{"compound": "wurtzite AlP", "space_group": "P63mc", "method": "PBE+D3", "low-frequency dielectric constant": 10.3, "observed": "AlP (zincblende, F-43m): static permittivity 9.8"}
{"compound": "Ni2Si3Ti2Zr", "space_group": "Pm, #6", "method": "DFT (PBEsol)", "calculated E_gap [eV]": 0.00}
{"compound": "BiLiO3", "space_group": "R-3, #148", "method": "DFT-LDA", "electron band mass [m0]": 0.35}
{"compound": "Sn4S5Se3", "space_group": "Pm", "system": "Pm order with 54% unlike pairs", "method": "r2SCAN+D3(BJ)", "E_form [eV atom⁻¹]": -0.52}
{"compound": "zinc-blende InP", "space_group": "F-43m", "system": "+2% biaxial strain in the (001) plane", "method": "SCAN", "remark": "without LO-TO splitting", "highest Γ-point phonon frequency [cm^-1]": 286, "observed": "unstrained InP (zinc blende, F-43m): highest zone-centre phonon 302 cm⁻¹ (confocal micro-Raman)"}
{"compound": "BaSrHf2O6", "space_group": "Cmmm", "method": "DFT (PBE)", "incompressibility [GPa]": 150}
{"compound": "Bi2O6PbSn", "space_group": "R3, #146", "method": "hybrid DFT (HSE06)", "calculated Eg (direct) [eV]": 3.351}
{"compound": "LaAlRu", "space_group": "Imma", "system": "+1.5% biaxial strain in the (001) plane", "method": "DFT (PBE)", "longest center-to-vertex distance in the La coordination polyhedron [Å]": 2.776, "perpendicular strain ε⊥ along the (001) normal [%]": -1.450}
{"compound": "FeP2S6V", "space_group": "C2, #5", "system": "-1% biaxial strain in the (001) plane", "method": "rVV10", "total magnetic moment per atom [μB per atom]": 0.10}
{"compound": "AsBGaN", "space_group": "P-6m2, #187", "method": "HSE06@PBE", "calculated E_gap [eV]": 1.00}
{"compound": "NiPt", "space_group": "P-6m2", "system": "+1.2% uniaxial strain along [0001]", "method": "DFT-LDA", "electronic density of states near the Fermi level (within about 0.2 eV) [states/eV per atom]": 1.736, "average Fermi velocity [10⁵ m/s]": 2.444, "DOS spin polarization near EF [%]": -71.94, "maximum site-projected spin moment [Bohr magnetons]": 0.759, "stress along the uniaxial loading direction (positive for tension) [GPa]": 3.320, "observed": "unstrained Ni0.5Pt0.5 (alloy, Fm-3m): ordered moment 0.28 μB (for Ni, magnetic diffuse neutron scattering)"}
{"compound": "Ir2Si2Tl", "space_group": "P-3m1, #164", "method": "PET-OMat-S (machine-learned potential)", "mean atomic volume [Å³ per atom]": 17.4}
{"compound": "AlN2Zr", "space_group": "P-3m1, #164", "method": "DFT (PBEsol)", "electronic density of states near the Fermi level (within about 0.2 eV) [states/eV per atom]": 0.239, "average Fermi velocity [10⁵ m/s]": 7.092}
{"compound": "CuPt-type As2GaIn", "system": "+0.5% biaxial strain in the (0001) plane", "method": "DFT (PBE)", "perpendicular strain ε⊥ along the (0001) normal [%]": -0.245}
{"compound": "Pd3Pt3Si2", "space_group": "Pmmm, #47", "method": "DFT (PBE)", "remark": "doubtful: it includes the strain energy of another functional's geometry", "E_form [eV atom⁻¹]": -0.37}
{"compound": "Al4HgMn2Ni", "space_group": "Pmmm, #47", "method": "DFT (PBE)", "total magnetic moment per atom [μB per atom]": 0.53}
{"compound": "Ge3Si2Sn", "space_group": "I-4m2, #119", "method": "DFT (r2SCAN)", "calculated Eg (direct) [eV]": 0.423}
{"compound": "In2O3", "space_group": "P3121, #152", "system": "-1% biaxial strain in the (11-20) plane", "method": "RPBE", "remark": "doubtful", "mh* (harmonic average over directions) [m0]": 2.019}
{"compound": "Tl3I2Br", "space_group": "P-6m2", "method": "DFT (PBE)", "mean atomic volume [Å³ per atom]": 42.9}
{"compound": "CN4Ti4V", "space_group": "R3m, #160", "system": "-0.75% biaxial strain in the (0001) plane", "method": "GFN1-xTB (tight binding)", "mean atomic volume [Å³ per atom]": 8.8}
{"compound": "GeLi8O6", "space_group": "P63cm, #185", "system": "-0.5% uniaxial strain along [1-100]", "method": "rigid-ion Morse (force field)", "mean atomic volume [Å³ per atom]": 9.6, "observed": "unstrained GeLi8O6 (P63cm): volume 9.37 Å³/atom (diffraction)"}
{"compound": "Cr2N5Ti2Zr", "space_group": "R3m, #160", "method": "DFT (PBEsol)", "remark": "doubtful: it includes the strain energy of another functional's geometry", "E_form [eV atom⁻¹]": -1.57}
{"compound": "HfWO5", "space_group": "Pmn21", "method": "DFT (PBE)", "remark": "doubtful: it includes the strain energy of another functional's geometry", "E_form [eV atom⁻¹]": -2.59}
{"compound": "B2CSiZn", "space_group": "Pmn21, #31", "system": "+1.2% uniaxial strain along [100]", "method": "DFT (PBEsol)", "mean atomic volume [Å³ per atom]": 12.5}